Computed values

When CaCuIn2(130) surface (Cmcm, #63) is calculated with DFT-PBEsol, the vacuum work function is 3.63 eV.
We ran DFT-r2SCAN on the (107) surface of Nb4W5 (I4/mmm) and found that its vacuum work function is 4.49 eV.
When the (115) surface of Pt15AlSn4 (P4/mmm) is calculated with DFT-r2SCAN, the vacuum work function is 5.17 eV.
When the (10-12) surface of Sc4AlN3 (P63/mmc) is calculated with r²SCAN+rVV10, the vacuum work function is 3.11 eV.
We ran DFT-r2SCAN on CaAgZn(11-2) surface (C2/m, #12) and found that its vacuum work function is 3.27 eV.
We ran DFT-r2SCAN on Ca4Mg3(001) surface (I4/mmm, #139) and found that its vacuum work function is 2.92 eV.
We ran r²SCAN+rVV10 on Sc3CuSi2(001) surface (Pnma, #62) and found that its vacuum work function is 3.82 eV.
We ran DFT-r2SCAN on Gd2Pt(001) surface (Pnma, #62) and found that its vacuum work function is 2.93 eV.
When Ba3Ag4Cd4(100) surface (Immm, #71) is calculated with DFT-r2SCAN, the vacuum work function is 3.31 eV.
When Ti4N3(101) surface (C2/m, #12) is calculated with DFT-r2SCAN, the vacuum work function is 3.28 eV.
We ran DFT-PBEsol on L12 ScPt3(110) surface and found that its vacuum work function is 4.58 eV.
When TiRh2Be(100) surface (Fm-3m, #225) is calculated with DFT-r2SCAN, the vacuum work function is 3.73 eV.
When LaCu2Ge2(103) surface (I4/mmm, #139) is calculated with DFT-r2SCAN, the vacuum work function is 3.89 eV.
When the (201) surface of LiNi4O5 (C2/m) is calculated with DFT-r2SCAN, the vacuum work function is 4.66 eV.
We ran DFT-r2SCAN on Hf2NbAl(110) surface (Cmcm, #63) and found that its vacuum work function is 3.93 eV.
We ran DFT-PBEsol on γ-pentaniobium trisilicide(11-22) surface and found that its vacuum work function is 4.20 eV.
When Zr5Ge4(11-22) surface (P63/mcm, #193) is calculated with DFT-r2SCAN, the vacuum work function is 4.03 eV.
We ran DFT-r2SCAN on Hf2Ti3C4(101) surface (C2/m, #12) and found that its vacuum work function is 3.79 eV.
We ran RPBE on Pd2B(110) surface (Pnnm, #58) and found that its vacuum work function is 4.18 eV.
We ran DFT-r2SCAN on the (012) surface of Ag3Sb (Pmmn) and found that its vacuum work function is 4.24 eV.
We ran DFT-r2SCAN on monoclinic Nb6C5(131) surface (C2/m, #12) and found that its vacuum work function is 3.66 eV.
We ran DFT-r2SCAN on the (102) surface of Zr6C2O (Pnnm) and found that its vacuum work function is 3.16 eV.
When Sc2Zr3Ge4(010) surface (Pnma, #62) is calculated with DFT-r2SCAN, the vacuum work function is 4.82 eV.
When C14 Laves phase ZrTc2(10-12) surface is calculated with DFT-r2SCAN, the vacuum work function is 3.95 eV.
We ran DFT-r2SCAN on the (310) surface of Pr3CoC4 (C2/m) (no spin) and found that its vacuum work function is 2.63 eV.
We ran DFT-r2SCAN on the (10-10) surface of LaScNiP2 (P63mc) (no spin) and found that its vacuum work function is 3.80 eV.
We ran r²SCAN+rVV10 on Zr2Ga3(120) surface (Fdd2, #43) and found that its vacuum work function is 4.40 eV.
We ran r²SCAN+rVV10 on the (0001) surface of FeSi2 (P6222) (no spin) and found that its vacuum work function is 4.16 eV. As measured, FeSi2 (Cmce) has a work function of 4.7 eV (film, ultraviolet photoelectron spectroscopy).
We ran DFT-r2SCAN on CsCl-type HfCo(211) surface and found that its vacuum work function is 3.79 eV.
When the (110) surface of RePt8 (I4/mmm) is calculated with DFT-r2SCAN, the vacuum work function is 5.58 eV.
We ran DFT-r2SCAN on the (310) surface of Ba2AlGe2 (C2/m) and found that its vacuum work function is 2.74 eV.
We ran DFT-r2SCAN on the (101) surface of PtZn4 (I4/m) and found that its vacuum work function is 4.22 eV.